DFT results

PBEsol gives Pd₃PtGeSi₃ (Pm, No. 6) a crystallographic density D_x of 9.320 g/cm³, an avg. NN distance r_NN of 2.440 angstrom, a cell length a of 5.589 angstrom, a b-axis lattice constant of 3.520 angstrom, a c of 6.078 angstrom and a β (conventional cell) of 90.06 °. PBE gives the MoCoSi(100) surface (Pnma, No. 62) (6.0 Å thick) an ionization potential of 4.65 eV. PBE predicts that the ordered Mg₀.₂Hg₀.₈Te(100) surface (I-4m2, No. 119) (4.6 Å thick) has an ionization potential of 5.19 eV. PBE predicts that the Sn₄Ge₃(001) surface (C2/m, No. 12) (6.1 Å thick) has a work function of 3.98 eV. r²SCAN gives the WC-type tantalum nitride(11-20) surface (4.4 Å thick) a work function of 4.25 eV. Experiment gives TaN (phase not stated) a work function of 4.3 eV (film, approximate, gate metal). LDA predicts that the (001) surface of GeSiO4 (P21) (14.1 Å film) (remark: doubtful: it includes the strain energy of another functional's geometry) has a surface energy σ of 1.81 J/m². LDA predicts that the zincblende niobium nitride(110) surface (6.7 Å thick) (remark: doubtful: it includes the strain energy of another functional's geometry) has a surface energy σ of 1.22 J/m². RPBE predicts that the (110) surface of galena (PbS) (Fm-3m) (16.7 Å film) has an E_vac − E_CBM of 3.46 eV. In the lab, PbS (Fm-3m) shows an electron affinity of 4.6 eV (300 K). PBE0@PBE predicts that the (010) surface of GaAlN2 (Pmc21) (10.9 Å film) has an E_vac − E_CBM of 2.82 eV. PBE+D3(BJ) gives a sheet of Sb2SeTe2 (R3m) (3 layers) a calculated minimum direct band gap of 0.155 eV. In experiments on bulk Sb2SeTe2 (alloy, R-3m), the band gap is 0.38 eV (4.2 K, infrared transmission). PBEsol predicts that a film, in (11-20) orientation, of CaAlSi (≈10-Å-thick layer, indices in the ordered crystal's lattice basis) has a calculated E_gap of 0.00 eV. PBEsol predicts that the Ta₂NbTe₆(010) surface (C2/m, No. 12) (5.4 Å thick) has a near-Fermi-level density of states (DOS, window half-width ≈ 0.2 eV) of 0.658 states/eV per atom. HSEsol predicts that the Li₃Cl₂I(100) surface (I4/mmm, No. 139) (11.6 Å thick) has an ionization potential of 5.82 eV. HSE06@PBE predicts that a sheet of HfSSe (P3m1) (3 layers) has a calculated E_gap of 1.40 eV. PBE gives Ge₅C (I-4m2, No. 119) a near-Fermi-level density of states (DOS, window half-width ≈ 0.2 eV) of 0.111 states/eV per atom. PBE predicts that the ScAu₂(100) surface (I4/mmm, No. 139) (7.0 Å thick) (remark: doubtful: it includes the strain energy of another functional's geometry) has a surface energy σ of 1.75 J/m². PBEsol gives YGaO₃ (R32, No. 155) a static k value of 18.9. r²SCAN gives S substituting for Cl in Ac2O2BrCl (P4mm) (1 in 4) a substitution energy of 3.04 eV. r²SCAN gives the (11-20) surface of ilmenite NaSbO3 (R-3) (5.3 Å film) a surface energy σ of 1.10 J/m². PET-OMat-S (machine-learned potential) gives ordered Hf₀.₅Ti₀.₅Ge₀.₅Si₁.₅ (C2, No. 5) (remark: without LO-TO splitting) a top zone-centre optical mode of 368 1/cm. EAM (force field) predicts that the NiCoPd(11-20) surface (P3m1, No. 156) (6.6 Å thick) has a surface energy σ of 1.87 J/m². LDA gives the wurtzite gallium antimonide(10-10) surface (P6₃mc, No. 186) (7.5 Å thick) an E_vac − E_CBM of 4.10 eV. When GaSb (F-43m) is measured, the electron affinity is 4.06 eV (approximate value). LDA predicts that TaTi₃ (Fm-3m, No. 225) has a near-Fermi-level density of states (DOS, window half-width ≈ 0.4 eV) of 1.834 states/eV per atom and a maximum site-projected spin moment of 0.000 μ_B. PBEsol predicts that the half-Heusler NiMnSb(110) surface (8.2 Å thick) has a work function of 4.42 eV. PBE predicts that the In₂BPSb₂(11-20) surface (P3m1, No. 156) (4.2 Å thick) has an avg. NN distance r_NN of 2.378 angstrom, a slab thickness d between the centres of the outermost atoms of 3.165 angstrom and a separation of the closest pair of atoms of 2.209 angstrom. PBEsol gives the Hf₂NbN₃(001) surface (Immm, No. 71) (19.0 Å thick) a near-Fermi-level density of states (DOS, window half-width ≈ 0.2 eV) of 0.406 states/eV per atom. MACE-MPA-0 (machine-learned potential) gives CuPt-ordered InGaP2 (R3m) a volume per atom of 23.4 Å³/atom. PBE gives Ti₃SiO₈ (Immm, No. 71) a calculated E_gap of 1.62 eV. PBEsol predicts that the ordered Ta₀.₅Nb₀.₅As₀.₅P₀.₅(100) surface (Imm2, No. 44) (6.7 Å thick) has a work function of 4.81 eV. PBE gives a neutral interstitial H atom in cubic tantalum carbide (cell size N_atoms = 32) a largest displacement of a host atom of 0.150 angstrom. PBEsol gives majindeite (Mg₂Mo₃O₈) (remark: doubtful: the cell's symmetry or starting geometry may have kept it from a lower structure) a cell length a of 5.745 angstrom and a c of 10.33 angstrom. As measured, it has a = 5.763, c = 9.877 Å (293 K, diffraction). HSE06 gives a 2D sheet of Ge₂SbAlSe₅ (P3m1, No. 156) (1L nanosheet) (remark: doubtful) an E_vac − E_CBM of 4.91 eV.